GeTe (space group P63mc)
functional: r²SCAN+rVV10
modulus of elasticity in shear: 20 GPa
Young's modulus: 50 GPa
experiment: GeTe (R3m): shear modulus 23.4 GPa (ultrasonic pulse-echo time of flight), Young's modulus 50.9 GPa (resonant ultrasound spectroscopy at room temperature)

Ca1 Ga2 N2 (space group Pnnm)
functional: DFT-r2SCAN
mean atomic volume: 13.5 Å3/atom

Cs4 Se4 V1(210) slab (space group P42/nmc)
functional: DFT-r2SCAN
specific surface energy: 0.15 J/m^2

alpha-Fe2O3 (space group R-3c)
functional: DFT-r2SCAN
computed band-gap energy: 1.52 eV
experiment: band gap 2.2 eV (hematite)